First-principles data

optPBE-vdW gives Al8As5Sb3 in R3m (remark: doubtful: it includes the strain energy of another functional's geometry) a formation energy from the elements of -0.39 eV atom⁻¹.
SevenNet-0+D3(BJ) (machine-learned potential) predicts that B5P3Sb2 in No. 160 (+1% (0001) biaxial strain) has a V/N of 14.2 Å³/atom.
r2SCAN predicts that ZnCd4S2Se3 in R3m has a volumetric mass density of 5.171 g cm⁻³, a mean nearest-neighbour distance of 2.541 angstrom, a cell parameter a of 4.183 angstrom, a c of 51.88 angstrom and an average distance from the Zn site to its 4 nearest neighbors of 2.479 angstrom.
r2SCAN gives LaBr2I in No. 63 an electron band mass of 1.62 m₀.
HSE06 predicts that Ga3AlP2As2 in Cm has a highest zone-center phonon frequency of the computed cell of 434.9 1/cm.
PBEsol predicts that Y2SrBaSe6 in No. 8 (remark: without LO-TO splitting) has an ω_max(Γ) of 221 1/cm.
PET-OMat-S (machine-learned potential) predicts that AlGaAsSb in No. 160 has an elastic constant C44 of 29.23 GPa, a Poisson's ratio (Voigt–Reuss–Hill average) of 0.248, an empirically predicted hardness HV of 4.751 GPa, a longitudinal acoustic velocity (polycrystalline average) of 4.568 km s⁻¹, a transverse elastic wave velocity in the polycrystal of 2.644 km s⁻¹ and a Debye characteristic temperature from elastic data of 291.0 K.
PET-MAD-S 1.6 (machine-learned potential) predicts that Sn3Ge5 in No. 115 (-1.5% (110) biaxial strain) has a V/N of 27.1 Å³/atom.
HSE06 predicts that Cu2GeSSe2 in No. 44 has a formation energy from the elements of -0.35 eV atom⁻¹.
HSE06+D3(BJ) predicts that Ge4SF6 in R3 (at 4.5 GPa) has a theoretical smallest direct gap of 4.042 eV.
PBEsol gives RuSrBa2O6 in No. 148 (remark: not the ground state) a lowest Γ-point phonon frequency excluding acoustic modes (imaginary reported as negative) of 50.55 1/cm.
rMS-RPBEl predicts that D03 GaFe3 in No. 225 (under an applied pressure of 4 GPa) has a density of states within about 0.2 eV of the Fermi energy of 1.029 states/eV per atom, an average band velocity magnitude at EF of 2.627 10⁵ m/s, a spin polarisation in the vicinity of the Fermi level of -55.86 % and a maximum local spin moment of 2.376 μB. Measurements on GaFe3 (Fm-3m) at ambient pressure find an ordered moment of 1.5 μB (for Fe, 298 K, site A).
r2SCAN predicts that Cu2ZrSe3 in C2/m has a V/N of 21.2 Å³/atom.
r2SCAN predicts that PbNa2GeTe3Se in No. 8 has a V/N of 30.4 Å³/atom.
PET-MAD-S 1.6 (machine-learned potential) gives ZnCuAs in No. 186 a lowest Γ-point phonon frequency excluding acoustic modes (imaginary reported as negative) of 30.06 1/cm.
PBEsol predicts that ZnGePAs in No. 9 has a bulk modulus B of 76 GPa.
rev-vdW-DF2 gives orthorhombic SiS2 in No. 72 a V/N of 24.1 Å³/atom. In the lab, SiS2 (Ibam) shows a volume of 24.65 Å³/atom (diffraction).
PET-MAD-S 1.6 (machine-learned potential) predicts that IrCdAgH6 in No. 216 (remark: without LO-TO splitting) has an ω_max(Γ) of 2119 1/cm.
MACE-MPA-0 (machine-learned potential) gives Ag5Cd in No. 216 a lowest Γ-point phonon frequency excluding acoustic modes (imaginary reported as negative) of -48.27 1/cm.
PBEsol gives AgCu3Ba2O4 in No. 12 (+2% [010] uniaxial strain, lateral dimensions fixed) (remark: without LO-TO splitting) an ω_max(Γ) of 619 1/cm.
optB88-vdW predicts that RuHf2 in No. 139 (fixed Ti2Ru cell) has a density of states within about 0.2 eV of the Fermi energy of 0.719 states/eV per atom and an average band velocity magnitude at EF of 4.547 10⁵ m/s.
PBEsol predicts that FeCrTa2 in No. 123 has a lowest Γ-point phonon frequency excluding acoustic modes (imaginary reported as negative) of 89.18 1/cm.
AM05 predicts that Cu2CaBaP2 in No. 164 has a density of states within about 0.2 eV of the Fermi energy of 0.191 states/eV per atom.
r2SCAN predicts that Zn2SiGePAs3 in No. 1 has a V/N of 21.3 Å³/atom.
PBEsol gives AlAg2Ca3 in No. 123 a density of states within about 0.2 eV of the Fermi energy of 0.659 states/eV per atom, a Drude ħω_p (rms average over x, y and z) of 5.203 eV, an in-plane Drude plasma frequency of 5.446 eV, a bare c-axis plasma frequency ωp,c of 4.679 eV, a ρ × λ (directional average) of 12.59 10⁻¹⁶ Ω m² and a ρλ figure of merit for basal-plane transport of 11.57 10⁻¹⁶ Ω m².
AM05 predicts that Ni2As in Fm-3m has a bulk modulus B of 173 GPa.
r2SCAN predicts that In2Ag2MgSr in No. 164 (shear strain of +1.5% between the [1-100] and [0001] directions) has a theoretical Eg of 0.00 eV.
HSE06 gives Zn5S2SeTe2 in Cm (+1% biaxial strain in the (001) plane) a V/N of 24.2 Å³/atom.
TPSS predicts that Y3MgN in No. 221 has a V/N of 23.1 Å³/atom.
HSE06+D3 predicts that CdPSeS2 in No. 12 has a theoretical Eg of 2.62 eV.
PBEsol predicts that TiZrGe2O8 in No. 21 (remark: without LO-TO splitting) has an ω_max(Γ) of 820 1/cm.
vdW-DF3-opt2 predicts that ScSrAs in No. 129 has a V/N of 27.8 Å³/atom.